* rock-salt titanium carbide (Fm-3m): vdW-DF2 volume 10.7 Å³ per atom [experiment: volume 10.13 Å³/atom (diffraction)]
* Rb₂TeI₆ (rubidium hexaiodotellurate) (Fm-3m): MS2 volume 44.7 Å³ per atom
* LaOBr (lanthanum oxybromide) (P4/nmm): r2SCAN+D3 volume 21.3 Å³ per atom [experiment: volume 21.07 Å³/atom (diffraction)]
* wolframite-type manganese molybdate: revPBE+D3 (remark: D3 may have made this false) volume 11.1 Å³ per atom [experiment: MnMoO4 (C2/m): volume 14.23 Å³/atom (diffraction)]